r2SCAN run on Pd1 Se1 Te1 (#156), (11-20) facet, 3.9-Å-thick slab finished: surface energy = 0.39 J/m²
r2SCAN run on high-temperature clinoenstatite (MgSiO3) (C2/c), N substituting for O (3-fold site), 8.33% N finished: net spin magnetization integrated over the cell = 1 μ_B, max. atomic spin moment ms = 0.542 μ_B
PET-OMat-S+D3(BJ) (machine-learned potential) run on Ga4 S1 Se2 Te1 (#10) finished: K0 = 30 GPa
PBEsol run on Co (Fm-3m) (remark: doubtful) finished: K0 = 244 GPa [experimental value: bulk modulus = 182 GPa (300 K)]
AM05 run on germanium carbide (GeC) (#187) (remark: doubtful: it includes the strain energy of another functional's geometry) finished: formation energy per atom = 0.84 eV atom⁻¹
r²SCAN+D3(BJ) run on ordered MoSe1.25S0.75 (#8), point defect Ta_{Mo} (site 2 of 4), site fraction 1/8 finished: length of lattice vector a = 25.86 angstrom, unit-cell parameter b = 3.279 angstrom, c-axis lattice parameter = 5.671 angstrom, ⟨d⟩ from the doped site to its 6 NNs = 2.524 angstrom, relative change in volume per atom = 0.372 %
LDA run on dicopper antimonide (Cu2Sb), (100)-oriented film, thickness ≈ 8 Å finished: E_vac − EF = 4.97 eV
PBE run on O3-type sodium cobalt oxide, (11-20) facet, 8.8-Å-thick slab finished: E_vac − EF = 3.34 eV
PBE+D4 run on Ag1 K1 S4 Sb2 (#5), (100) facet, 6.8-Å-thick slab (remark: doubtful: it includes the strain energy of another functional's geometry) finished: surface energy = 0.19 J/m²
rVV10 run on molybdenum trioxide-II (remark: doubtful) finished: me* = 0.96 m0
PBEsol run on Fe6 Ge6 Hf1 (#191), (10-11) facet, 3.8-Å-thick slab (remark: not the ground state) finished: mean NN distance = 2.371 angstrom, geometric slab thickness excluding atomic radii = 4.465 angstrom, closest atom–atom distance = 2.304 angstrom
RPBE run on Co1 Cu3 (#123), (110) facet, 7.0-Å-thick slab finished: magnetic moment = 0.43 μB per atom
r2SCAN run on Fe3 Ni1 Si2 (#38), (010) facet, 7.8-Å-thick slab (remark: doubtful: it includes the strain energy of another functional's geometry) finished: surface energy = 1.45 J/m²
LDA run on K2 Na1 Sb1 (#186) finished: me* = 0.09 m0
PBE run on D011 nickel trialuminide, (010) facet, 11.1-Å-thick slab finished: E_vac − EF = 3.86 eV
WC run on Fe1 Mn2 S1 Se2 (#156), point defect Mn_{S}^{×}, pure-element reservoirs, 24-atom supercell (remark: doubtful: it includes the strain energy of another functional's geometry) finished: formation enthalpy = 1.99 eV
PET-OMAD-S (machine-learned potential) run on Ag (Fm-3m), (001) surface, 12.2 Å film finished: surface energy = 1.16 J/m² [experimental value: Ag (Fm-3m): mean surface energy = 1.14 J/m² (crystal-vapor)]
WC run on hexagonal diamond Si (P63/mmc) finished: volume = 20.4 Å^3/atom [experimental value: Si (Fd-3m): volume = 20.02 Å³/atom (298 K, diffraction)]
vdW-DF-cx run on LuNaSSe (I41md), (100) surface, 11.2 Å film finished: VBM depth below vacuum = 5.05 eV
PBE run on Au7 In1 O4 (#12), point defect Va_{Au}^{×} (site 4 of 4), 36-atom simulation cell finished: mean outward displacement of first-shell atoms from the defect site = -0.016 angstrom, largest atomic shift in the host crystal = 0.089 angstrom
SevenNet-0 (machine-learned potential) run on Fe1 Mn3 Te4 (#164) finished: formation energy per atom = -0.09 eV atom⁻¹
r²SCAN+D3(BJ) run on Hf3 S2 Se2 Te2 (#12), 2D form, 1L finished: VBM depth below vacuum = 4.95 eV
LDA run on zircon-type ZrSiO4, (110) facet, 4.6-Å-thick slab finished: surface energy = 1.52 J/m²
PBEsol run on barium orthostannate (Ba2SnO4), (001)-oriented film, approx. thickness 13 Å, Sr instead of the outermost Ba finished: calculated Eg = 2.61 eV
r2SCAN run on Al10 Ru1 Ti5 (#99) finished: formation energy per atom = -0.49 eV atom⁻¹
PBE run on Ag1 Pb1 Y1 (#189), (10-10) facet, 6.5-Å-thick slab finished: mean NN distance = 2.987 angstrom, geometric slab thickness excluding atomic radii = 5.019 angstrom, closest atom–atom distance = 2.913 angstrom
PW91 run on Au3 Cd1 (#221) (remark: doubtful) finished: mean Fermi velocity ⟨vF⟩ = 11.32 10⁵ m/s
MACE-MPA-0 (machine-learned potential) run on Ti4CN (F222) finished: mixing energy relative to Ti2N and Ti2C in the I41/amd structure = 4.573 meV/atom
PBEsol run on Bi1 Sb3 Se6, 2D form finished: VBM depth below vacuum = 5.50 eV
PBE run on L12 Cu3Au (remark: doubtful) finished: mean Fermi velocity ⟨vF⟩ = 8.534 10⁵ m/s
PBE run on MoTi (Pm-3m) finished: electronic density of states near the Fermi level (within about 0.4 eV) = 1.436 states/eV per atom
vdW-DF-C09 run on rock-salt CsCl (Fm-3m), (001) surface, 13.8 Å film finished: VBM depth below vacuum = 5.51 eV [experimental value: CsCl (Pm-3m): ionisation energy = 7.71 eV (photoelectric threshold)]